HSE06 gives an indium substitutional on germanium (site 1 of 3) in a sheet of ordered GeS0.25Se0.75 (1 in every 16 substituted) (remark: doubtful: the k-mesh, or the interpolation on it, may be too coarse) a calculated widest gap near the Fermi level of 0.338 eV, a net spin moment of the cell of 1 μB and a largest spin moment on one atom of 0.235 μB.
PBEsol+D3(BJ) gives a lead substitutional on germanium in GeSi4C4Sn (space group I-4) (1 in every 4 substituted) a calculated widest gap near the Fermi level of 0.670 eV and a calculated gap between filled and empty levels of 0.670 eV.
HSE06 predicts that a sulfur substitutional on selenium in Ag3TeSe3Br (space group R3m) (1 in every 12 substituted) has a calculated widest gap near the Fermi level of 1.839 eV and a calculated gap between filled and empty levels of 1.839 eV.
HSE06 predicts that Mo3WSSe7 (space group Pm) has a calculated widest gap near the Fermi level of 1.422 eV and a calculated gap between filled and empty levels of 1.422 eV.
PBE0-1/3 gives H4MnPO5F (space group P-1) a calculated widest gap near the Fermi level of 6.870 eV, a calculated gap between filled and empty levels of 6.870 eV and a largest spin moment on one atom of 4.648 μB.
HSE06 predicts that a phosphorus substitutional on nitrogen in NiCN2 (space group Cmcm) (1 in every 16 substituted) (remark: doubtful) has a calculated widest gap near the Fermi level of 1.907 eV and a net spin moment of the cell of 0.000 μB.
DSH predicts that a neutral gallium antisite on the iodine site (next to 2 Ga, 3 K and 1 Na) in GaNaK2I4 (space group P2/m) (cell size N_atoms = 32) (remark: doubtful) has a calculated widest gap near the Fermi level of 1.665 eV.
HSE06 gives Al3In3P5Sb (space group Cm) a calculated widest gap near the Fermi level of 1.516 eV and a calculated gap between filled and empty levels of 1.516 eV.
HSE06 gives Bi4Pt3Ce3 (space group I-43d) a calculated widest gap near the Fermi level of 0.700 eV and a calculated gap between filled and empty levels of 0.700 eV. Measurements on it find a band gap of 0.01 eV (cubic Y3Au3Sb4 type, small hybridization gap, from transport, activation-type resistivity).
HSE06 gives Zn3BeTe4 (space group P-4m2) a calculated widest gap near the Fermi level of 2.632 eV and a calculated gap between filled and empty levels of 2.632 eV.
PBE0 gives a niobium substitutional on bismuth (site 1 of 2) in triclinic TaBiO4 (1 in every 4 substituted) a calculated widest gap near the Fermi level of 2.300 eV, a calculated gap between filled and empty levels of 2.268 eV and a net spin moment of the cell of 2 μB. Experimentally, undoped TaBiO4 (P-1) has a band gap of 2.77 eV (powder, UV-visible diffuse reflectance).
PBEsol+D3(BJ) gives post-perovskite MgGeO3 (space group Cmcm) a calculated widest gap near the Fermi level of 2.947 eV and a calculated gap between filled and empty levels of 2.947 eV. Measurements on MgGeO3 (Pbca) find an optical gap of 5.68 eV (polycrystal, 295 K, diffuse reflectance).
LDA predicts that a neutral native cadmium interstitial in CdAg3KC6N6 (space group P312) (cell size N_atoms = 34) has a calculated widest gap near the Fermi level of 1.178 eV and a calculated gap between filled and empty levels of 0.896 eV.
r2SCAN+D3(BJ) gives a rhodium substitutional on zinc in LiNbO3-type ZnGeO3 (1 in every 8 substituted) a calculated widest gap near the Fermi level of 1.393 eV and a calculated gap between filled and empty levels of 0.000 eV.
HSE06 predicts that a silicon substitutional on phosphorus in MgNa3HP2O8 (space group P-1) (1 in every 6 substituted) has a calculated widest gap near the Fermi level of 5.054 eV, a calculated gap between filled and empty levels of 1.613 eV, a net spin moment of the cell of 1 μB and a largest spin moment on one atom of 0.588 μB.
HSE06 gives SnSrO3 (space group P21/m) a calculated widest gap near the Fermi level of 3.933 eV and a calculated gap between filled and empty levels of 3.933 eV. As measured, SnSrO3 (Pnma) has a band gap of 4.16 eV.